{"compound": "trigonal Al₆P₃AsSb₂", "space_group": "P3m1, trigonal", "system": "uniaxial strain ∥ [0001]: -0.5%", "method": "revTPSS", "energy relative to the unstrained cell [meV/atom]": 0.257, "uniaxial stress, positive in tension [GPa]": -0.664}
{"compound": "orthorhombic Au₄Rb₄Se₂TeS", "space_group": "Imm2, orthorhombic", "method": "PBEsol", "electron effective mass [electron masses]": 0.39}
{"compound": "CaSn2Sb", "space_group": "P4/mmm", "system": "-4.5% biaxial strain in the (001) plane", "method": "PET-OMat-S (machine-learned potential)", "volume [Å³ per atom]": 28}
{"compound": "tetragonal In₂LiSbTe₂", "space_group": "I4̄m2, tetragonal", "system": "under biaxial strain of -1.5% in the (110) plane", "method": "HSE06", "remark": "without LO-TO splitting", "highest zone-center phonon [cm⁻¹]": 330}
{"compound": "SrGeSeO6", "space_group": "P312", "method": "r2SCAN+D3(BJ)-ATM", "formation energy [eV per atom]": -1.8}
{"compound": "stannite Cu2ZnSiTe4", "space_group": "I-42m", "system": "-0.75% uniaxial strain along [110]", "method": "B3LYP", "calculated band gap [eV]": 1.3, "lab value": "unstrained Cu2ZnSiTe4 (stannite, I-42m): band gap = 1.47 eV (300 K, direct)"}
{"compound": "tetragonal Al₂InP₂As", "space_group": "I4̄m2, tetragonal", "system": "uniaxial strain ∥ [110]: -3.6%", "method": "LDA", "calculated band gap [eV]": 1.1}
{"compound": "TaMoRhPt", "space_group": "Pmmm", "method": "LDA", "volume [Å³ per atom]": 15}
{"compound": "yavapaiite-type BaGeP₂O₈", "method": "r2SCAN", "volume [Å³ per atom]": 13, "lab value": "volume = 12.95 Å³/atom (293 K, diffraction)"}
{"compound": "orthorhombic Al₂Fe", "space_group": "Fmmm, orthorhombic", "method": "PET-OMat-S (machine-learned potential)", "formation energy [eV per atom]": -0.3, "lab value": "Al2Fe (P-1): formation enthalpy = -18.9 kcal/mol, or -0.273 eV/atom (298 K)"}
{"compound": "NiAuTe", "space_group": "F-43m", "method": "MACE-MPA-0 (machine-learned potential)", "longitudinal speed of sound in a polycrystal [km/s]": 3.037, "transverse speed of sound in a polycrystal [km/s]": 0.987, "elastic Debye temperature [K]": 124.5}
{"compound": "Co4Rh", "space_group": "I4/m", "system": "+1% biaxial strain in the (001) plane", "method": "PBEsol", "density of states within about 0.2 eV of the Fermi level [states/eV per atom]": 1.279, "spin polarisation near the Fermi level [%]": -54.33, "largest spin moment on one atom [μB]": 1.760}